Within MS-PBEl, 2H-tantalum(IV) sulfide is found to have a mean density of states in a window of roughly ±0.2 eV centred on EF of 0.756 states/eV per atom.

Within PBEsol, Ti4CoCu (No. 123) is found to have a mean density of states in a window of roughly ±0.2 eV centred on EF of 0.652 states/eV per atom, a spin polarization near the Fermi level of -0.68 % and a largest local spin magnetic moment μ_spin of 0.350 Bohr magnetons.

Zr4CoSi4 (C2/m) was studied in vdW-DF2, where its mean density of states in a window of roughly ±0.2 eV centred on EF equals 0.414 states/eV per atom.

Within r2SCAN, Pt3Ni3Cd2 (No. 47) (without spin polarization) is found to have a mean density of states in a window of roughly ±0.2 eV centred on EF of 1.223 states/eV per atom and a total energy minus that of the run with ferromagnetic starting moments of 90.90 meV per Ni atom.

ScPt5Sb (P4/mmm) (at 4.5 GPa) was studied in LDA, where its mean density of states in a window of roughly ±0.2 eV centred on EF equals 0.160 states/eV per atom.

Within PBEsol, Ba2Fe2OSe2H2 (No. 139) is found to have a mean density of states in a window of roughly ±0.2 eV centred on EF of 0.407 states/eV per atom, a spin polarization near the Fermi level of -54.78 %, a Hill-averaged shear modulus GH of 31.99 GPa, an E_VRH of 81.18 GPa, a C11 of 114.2 GPa and a C12 of 59.99 GPa.

Cd4SnSTe2Se2 (No. 12) was studied in r2SCAN, where its mean density of states in a window of roughly ±0.2 eV centred on EF equals 0.116 states/eV per atom.

YSc2Pd3 (No. 123) (at p = 10 GPa) was studied in SCAN, where its mean density of states in a window of roughly ±0.2 eV centred on EF equals 0.555 states/eV per atom.

CoNi3Se4 (No. 215) (-1.5% equibiaxial strain in (110), other strain components zero) was studied in mBEEF, where its mean density of states in a window of roughly ±0.2 eV centred on EF equals 0.632 states/eV per atom, its spin polarization near the Fermi level equals 40.92 % and its largest local spin magnetic moment μ_spin equals 1.445 Bohr magnetons.

Within r2SCAN, Ba4Ni (Fdd2) (-1% biaxial strain in the (001) plane) is found to have a mean density of states in a window of roughly ±0.2 eV centred on EF of 0.835 states/eV per atom, an energy relative to the unstrained structure of 0.816 meV atom⁻¹ and an average in-plane stress (σxx + σyy)/2 (tensile > 0) of -0.184 GPa.

Pd4Ge (P4/nbm) was studied in optB88-vdW (remark: doubtful), where its mean density of states in a window of roughly ±0.2 eV centred on EF equals 0.449 states/eV per atom.

Within r2SCAN+D3(BJ)+SOC, uranium boron carbide (No. 63) ((001) in-plane biaxial strain of +2.4%) is found to have a mean density of states in a window of roughly ±0.2 eV centred on EF of 1.487 states/eV per atom, an energy relative to the unstrained structure of 19.31 meV atom⁻¹ and an average in-plane stress (σxx + σyy)/2 (tensile > 0) of 10.47 GPa.

Pd3WSe5 (No. 146) was studied in r2SCAN, where its mean density of states in a window of roughly ±0.2 eV centred on EF equals 0.480 states/eV per atom.

K2NiF4-type La2NiO4 was studied in r2SCAN, where its mean density of states in a window of roughly ±0.2 eV centred on EF equals 0.035 states/eV per atom, its spin polarization near the Fermi level equals 38.32 % and its largest local spin magnetic moment μ_spin equals 1.658 Bohr magnetons. In experiments on La2NiO4 (P42/ncm), the ordered moment is 1.7 μB (for Ni, roughly).

Within PBEsol, TaTiMoPd (No. 99) is found to have a mean density of states in a window of roughly ±0.2 eV centred on EF of 0.778 states/eV per atom and a ⟨vF⟩ of 3.504 10⁵ m/s.

In2NBi (No. 129) was studied in MS0, where its mean density of states in a window of roughly ±0.2 eV centred on EF equals 0.405 states/eV per atom.

Au3TaTe4 (No. 111) ((001) in-plane biaxial strain of +2%) was studied in r2SCAN, where its mean density of states in a window of roughly ±0.2 eV centred on EF equals 0.087 states/eV per atom, its energy relative to the unstrained structure equals 3.024 meV atom⁻¹ and its average in-plane stress (σxx + σyy)/2 (tensile > 0) equals 0.825 GPa.

Within SCAN+rVV10, AsS (Fm-3m) is found to have a mean density of states in a window of roughly ±0.2 eV centred on EF of 0.627 states/eV per atom, a ⟨vF⟩ of 11.66 10⁵ m/s and a ΔE relative to C2/c of 362.8 meV atom⁻¹.

Rb3RhO4 (No. 139) was studied in SCAN (remark: doubtful: the run may have ended in a false, metastable or unconverged electronic or spin state), where its mean density of states in a window of roughly ±0.2 eV centred on EF equals 1.465 states/eV per atom and its largest local spin magnetic moment μ_spin equals 0.001 Bohr magnetons.

Within HSE06, CaNi2AlGa (I-4m2) is found to have a mean density of states in a window of roughly ±0.2 eV centred on EF of 0.410 states/eV per atom.

Cu3Se2 (No. 155) (at p = 8 GPa) was studied in PBEsol, where its mean density of states in a window of roughly ±0.2 eV centred on EF equals 0.773 states/eV per atom.

Within r2SCAN+D3(BJ), Mo2ReS4Se2 (No. 8) (at p = 2 GPa) is found to have a mean density of states in a window of roughly ±0.2 eV centred on EF of 0.545 states/eV per atom.

Within r2SCAN, IrRu3Ge4 (R3) is found to have a mean density of states in a window of roughly ±0.2 eV centred on EF of 0.650 states/eV per atom.

Sr2MgPd4Sb3 (No. 115) was studied in r2SCAN, where its mean density of states in a window of roughly ±0.2 eV centred on EF equals 0.394 states/eV per atom.